DFT results

Within PBE, niobium vanadium nitride (NbVN2) [Pmm2] (+1.6% (001) biaxial strain, out-of-plane dimension fixed) is found to have a density of states within about 0.2 eV of the Fermi energy of 0.132 states/eV per atom, an energy difference ΔE with respect to the unstrained lattice of 12.04 meV/atom and a half-trace of the in-plane stress tensor (compression negative) of 11.83 GPa.
zirconium niobium nitride (Zr2NbN3) [P-6m2] was studied in LAK, where its density of states within about 0.2 eV of the Fermi energy equals 0.567 states/eV per atom.
Within r2SCAN, Hg2BiBr [R-3m] is found to have a density of states within about 0.2 eV of the Fermi energy of 0.413 states/eV per atom and an average band velocity magnitude at EF of 6.314 10⁵ m/s.
Within PBE, Cd3CTe [Pmmm] (at 2 GPa) is found to have a density of states within about 0.2 eV of the Fermi energy of 0.239 states/eV per atom.
Within PBE, GeSi2C2Sn [P3m1] is found to have a density of states within about 0.2 eV of the Fermi energy of 0.298 states/eV per atom.
Pb2BiTaO6 [P4/mmm] was studied in AM05, where its density of states within about 0.2 eV of the Fermi energy equals 0.177 states/eV per atom.
Within PBEsol, barium niobium tin selenide (Ba2NbSnSe6) [P4/mmm] (remark: doubtful) is found to have a density of states within about 0.2 eV of the Fermi energy of 0.276 states/eV per atom.
Ag3In2Sn intermetallic [P4/mmm] (uniaxial strain ∥ [100]: +1.5%) was studied in LAK, where its density of states within about 0.2 eV of the Fermi energy equals 0.340 states/eV per atom.
NbMo [Cmmm] (+3% biaxial strain in the (100) plane) was studied in LDA, where its density of states within about 0.2 eV of the Fermi energy equals 0.663 states/eV per atom, its average band velocity magnitude at EF equals 7.227 10⁵ m/s, its energy difference ΔE with respect to the unstrained lattice equals 36.91 meV/atom and its half-trace of the in-plane stress tensor (compression negative) equals 12.03 GPa.
Within PBEsol, zirconium tungsten niobium carbide (ZrW2NbC4) [Pmm2] (external pressure of 5 GPa) is found to have a density of states within about 0.2 eV of the Fermi energy of 0.611 states/eV per atom.
Within PBEsol, silver gallium hafnium oxide (AgGaHf2O6) [P4/mmm] (keeping the AgGaTi2O6 lattice) is found to have a density of states within about 0.2 eV of the Fermi energy of 0.330 states/eV per atom.
WCo3PtNi3 intermetallic [P-4m2] (uniaxial ε_[110] = +2%, ε⊥ = 0) was studied in r2SCAN, where its density of states within about 0.2 eV of the Fermi energy equals 0.754 states/eV per atom, its spin polarization near the Fermi level equals -20.46 %, its largest local spin magnetic moment μ_spin equals 1.739 μ_B, its energy difference ΔE with respect to the unstrained lattice equals 4.551 meV/atom and its σ_uniaxial (tensile > 0) equals 6.331 GPa.
ordered Mo0.5W0.5N [Pmm2] was studied in PBEsol, where its density of states within about 0.2 eV of the Fermi energy equals 0.508 states/eV per atom and its average band velocity magnitude at EF equals 5.614 10⁵ m/s.
CdBi2 intermetallic [I4122] was studied in PBEsol (remark: doubtful), where its density of states within about 0.2 eV of the Fermi energy equals 0.124 states/eV per atom.
Within LDA, iron sulfide (FeS) [P4/nmm] is found to have a density of states within about 0.2 eV of the Fermi energy of 0.503 states/eV per atom and an average band velocity magnitude at EF of 3.240 10⁵ m/s.
FeCoMn2 intermetallic [Fm-3m] was studied in PBE, where its density of states within about 0.2 eV of the Fermi energy equals 0.929 states/eV per atom, its average band velocity magnitude at EF equals 2.809 10⁵ m/s, its spin polarization near the Fermi level equals 76.84 % and its largest local spin magnetic moment μ_spin equals 2.283 μ_B.
Within PBE, CuGaS2 [P3m1] (-3% biaxial strain in the (0001) plane) is found to have a density of states within about 0.2 eV of the Fermi energy of 0.107 states/eV per atom and a half-trace of the in-plane stress tensor (compression negative) of -4.364 GPa.
barium sodium phosphide (BaNaP6) [Cm] was studied in LDA, where its density of states within about 0.2 eV of the Fermi energy equals 0.192 states/eV per atom.
SrPb3 intermetallic [Pm-3m] was studied in r2SCAN, where its density of states within about 0.2 eV of the Fermi energy equals 0.341 states/eV per atom.
L10 NiFe (Cmmm symmetry prior to relaxation) was studied in LDA, where its density of states within about 0.2 eV of the Fermi energy equals 0.601 states/eV per atom, its average band velocity magnitude at EF equals 4.709 10⁵ m/s, its spin polarization near the Fermi level equals -37.71 %, its largest local spin magnetic moment μ_spin equals 2.643 μ_B and its E − E(CsCl-type) equals -177.3 meV/atom. Experimentally, Fe0.5Ni0.5 (alloy, Fm-3m) has an ordered moment of 2.54 μB (single crystal, for Fe, 300 K, disordered, neutron scattering).
Hg [P6/mmm] (uniaxial ε_[0001] = +1.6%, ε⊥ = 0) was studied in LDA (remark: doubtful), where its density of states within about 0.2 eV of the Fermi energy equals 0.168 states/eV per atom.
ordered Zr0.5Ti0.5N [R-3m] ((0001) plane strained biaxially by +1.6%) was studied in PBEsol, where its density of states within about 0.2 eV of the Fermi energy equals 0.394 states/eV per atom, its energy difference ΔE with respect to the unstrained lattice equals 7.674 meV/atom and its half-trace of the in-plane stress tensor (compression negative) equals 7.244 GPa.
SnSSe [P63mc] was studied in r2SCAN, where its density of states within about 0.2 eV of the Fermi energy equals 0.339 states/eV per atom.
Within r2SCAN, tantalum niobium carbide (Ta2NbC3) [Immm] is found to have a density of states within about 0.2 eV of the Fermi energy of 0.304 states/eV per atom.
molybdenum niobium selenide (MoNbSe4) [P-6m2] (external pressure of 2 GPa) was studied in LAK, where its density of states within about 0.2 eV of the Fermi energy equals 0.436 states/eV per atom.
strontium iron tantalum oxide (Sr2FeTaO6) [P4/mmm] was studied in SCAN, where its density of states within about 0.2 eV of the Fermi energy equals 0.145 states/eV per atom, its spin polarization near the Fermi level equals -66.91 % and its largest local spin magnetic moment μ_spin equals 3.999 μ_B.
Within PBEsol, rutile MoO2 [P42/mnm] is found to have a density of states within about 0.2 eV of the Fermi energy of 0.535 states/eV per atom, a spin polarization near the Fermi level of 32.06 % and a largest local spin magnetic moment μ_spin of 1.605 μ_B.
Fe3PtPd2 [P4/mmm] was studied in PBEsol, where its density of states within about 0.2 eV of the Fermi energy equals 0.670 states/eV per atom, its spin polarization near the Fermi level equals -53.34 % and its largest local spin magnetic moment μ_spin equals 2.932 μ_B.
Within PBEsol, barium aluminum silicide (Ba3Al2Si2) [Immm] ((100) plane strained biaxially by +3%) is found to have a density of states within about 0.2 eV of the Fermi energy of 0.516 states/eV per atom, an energy difference ΔE with respect to the unstrained lattice of 13.02 meV/atom and a half-trace of the in-plane stress tensor (compression negative) of 2.172 GPa.
Within r2SCAN, bismuth ruthenium aluminum oxide (Bi2RuAlO6) [P4/mmm] (keeping the Bi2RuFeO6 lattice) is found to have a density of states within about 0.2 eV of the Fermi energy of 0.380 states/eV per atom.
Within PW91, C1b MnPtSn (external pressure of 6 GPa) is found to have a density of states within about 0.2 eV of the Fermi energy of 0.573 states/eV per atom, an average band velocity magnitude at EF of 5.097 10⁵ m/s, a spin polarization near the Fermi level of -13.26 % and a largest local spin magnetic moment μ_spin of 3.486 μ_B. Measurements on MnPtSn (cubic half-Heusler, F-43m) at ambient pressure find an ordered moment of 3.52 μB (for Mn, 2 K, powder neutron diffraction).
PtSn4 intermetallic [Ccce] ((001) plane strained biaxially by +2%) was studied in PBEsol, where its density of states within about 0.2 eV of the Fermi energy equals 0.365 states/eV per atom, its energy difference ΔE with respect to the unstrained lattice equals 6.915 meV/atom and its half-trace of the in-plane stress tensor (compression negative) equals 2.318 GPa.